With DFT (PBEsol), we obtain for Bi2O2Se in I4/mmm (-1.5% uniaxial strain along [001]) a calculated lowest direct bandgap of 1.409 eV. With DFT (PBEsol), we obtain for Cs2LiIrC6N6 in #225 a calculated VBM–CBM gap of 5.36 eV. Calculations on ThRu2Pb2 in I4/mmm with r2SCAN meta-GGA yield an average volume per atom of 22.9 Å3/atom. With HSE06 hybrid DFT, we obtain for YLaSiGeO7 in #1 (under biaxial strain of +3.6% in the (010) plane, other dimensions fixed) a calculated VBM–CBM gap of 5.86 eV. Calculations on a nanosheet of CdZn3O4 with HSE06@PBE yield a calculated lowest direct bandgap of 3.756 eV. Calculations on orthorhombic NiGe in Pnma (+1.6% uniaxial strain along [100]) with DFT (PBEsol) yield a lattice parameter a of 5.406 Å, a lattice parameter b of 3.409 Å, a c-axis length of 5.719 Å, a mass per unit volume of 8.276 g/cc, a mean NN distance of 2.329 Å and a smallest first-neighbour distance of germanium of 2.329 Å. Experiment gives NiGe (Pnma) a = 5.4, b = 3.45, c = 5.85 Å (powder, X-ray diffraction, on the paper's own axes). With r2SCAN meta-GGA, we obtain for Cr3Si-type Nb3Pt ((001) in-plane biaxial strain of +2%) a mass per unit volume of 11.08 g/cc, a mean NN distance of 2.671 Å, a smallest first-neighbour distance of platinum of 2.877 Å, a longest center-to-vertex distance in the Pt coordination polyhedron of 2.944 Å and a lattice strain Δd/d_0 of the (001) planes of -1.139 %. Experiment gives unstrained Nb3Pt (Pm-3n) a density of 11.5 g/cm³. With PBE+D3(BJ), we obtain for PdS2 in #61 ((001) in-plane biaxial strain of +2%) (remark: doubtful) a strain-induced change in total energy of 5.354 meV/atom. With DFT (PBEsol), we obtain for Mn2PdCdSb2 in #6 (remark: doubtful: the cells may differ in a second way, such as a distortion that only some of them made, so their differences needn't come from the stated change) an average volume per atom of 19.5 Å3/atom. With DFT (PBEsol), we obtain for HfSnO4 in #13 a calculated VBM–CBM gap of 3.31 eV. Calculations on CoNi3Al4 in #146 with MACE-MPA-0 (machine-learned potential) yield an average volume per atom of 12.2 Å3/atom. Calculations on a sheet of IrBr3 with DFT (PBEsol) yield a lattice parameter a of 6.353 Å, a mean NN distance of 2.476 Å and a vertical height h between the lowest and highest atoms of 2.742 Å. With PBE+D3(BJ), we obtain for W2S3Te in Imm2 a calculated VBM–CBM gap of 0.41 eV. With AM05, we obtain for PdPtGeSi in #6 (with the lattice vectors of CoPtGeSi) a calculated VBM–CBM gap of 0.00 eV. With DFT (PBE), we obtain for La2O3 in P6/mmm (+1% biaxial strain in the (0001) plane) a strain-induced change in total energy of 2.486 meV/atom and an average in-plane stress (tensile positive) of 1.679 GPa. With DFT (PBE), we obtain for TaWTiN3 in #8 a lattice parameter a of 7.562 Å, a lattice parameter b of 2.900 Å, a c-axis length of 5.755 Å, a mass per unit volume of 12.23 g/cc, a mean NN distance of 2.166 Å and a β angle of the conventional unit cell of 102.1 °.